Simulation summary

When ThSn2 in Cmcm, orthorhombic is calculated with r2SCAN, the reflectance dip wavelength is 440 nm and the reflectivity at the dip wavelength is 48 %.

We ran r2SCAN+rVV10 on C6H4F3N in P212121, orthorhombic and found that its V/N is 10 Å^3/atom. Experiment gives it a volume of 10.79 Å³/atom (200 K, diffraction).

We ran r2SCAN+rVV10 on C9H6Cu3O9 in P21/m and found that its electron band mass is 7.10 mₑ.

When ScRh3Si2 in Imma, orthorhombic is calculated with r2SCAN, the modulus of rigidity (G) is 96.6 GPa, the E is 246 GPa, the ν is 0.27, the mass density is 7.47 g/cm³, the bulk modulus −V(∂P/∂V) is 175 GPa and the universal elastic anisotropy index is 0.17.

We ran r2SCAN on U2Ni3PtSi4 in P-4m2, tetragonal and found that its worst-axis ρ0λ is 35.1 ×10⁻¹⁶ Ω m².

When KRhP4O12 in C2/m, monoclinic is calculated with r2SCAN with spin–orbit coupling, the VB spin splitting is 0.00 meV, the valence-band spin-splitting strength αv is 0.00 eV Å, the energy separation of the spin-split conduction bands is 0.00 meV and the CB spin-splitting coefficient α is 0.00 eV Å.

When V4GeC2S in P-6m2, hexagonal is calculated with r2SCAN, the modulus of rigidity (G) is 113 GPa, the E is 286 GPa, the ν is 0.26, the mass density is 6.02 g/cm³, the bulk modulus −V(∂P/∂V) is 199 GPa and the universal elastic anisotropy index is 0.44.

When NiRu2Ir3 in C2/m, monoclinic is calculated with r2SCAN, the electronic density of states N(EF) with SO coupling is 0.88 per eV per atom and the binding energy per atom relative to free atoms (SOC included) is 5.99 eV per atom.

When Zn3In2O6 in P21/m is calculated with r2SCAN, the modulus of rigidity (G) is 42.3 GPa, the E is 116 GPa, the ν is 0.37, the mass density is 6.29 g/cm³, the bulk modulus −V(∂P/∂V) is 135 GPa and the universal elastic anisotropy index is 0.42.

We ran r2SCAN on Ba3Pd4In4 in Immm, orthorhombic and found that its ħω_p (intraband, unscreened) is 3.35 eV, its lowest bare plasma energy over all polarisations is 2.86 eV, its energy of the lowest plasmon mode is 10.96 eV, its plasmonic FOM (−Re ε/Im ε) at 633 nm is 0.19, its opaque-surface solar absorptance α_sol is 45 % and its visible transmittance T_vis at a film thickness of 10 nm is 34 %.

We ran r2SCAN with spin–orbit coupling on C24H36N2O6S2 in P-1, triclinic and found that its VB spin splitting is 0.00 meV, its valence-band spin-splitting strength αv is 0.00 eV Å, its energy separation of the spin-split conduction bands is 0.00 meV and its CB spin-splitting coefficient α is 0.00 eV Å.

We ran r2SCAN+U on SrCuVO4(OH) in P212121, orthorhombic and found that its V/N is 12 Å^3/atom.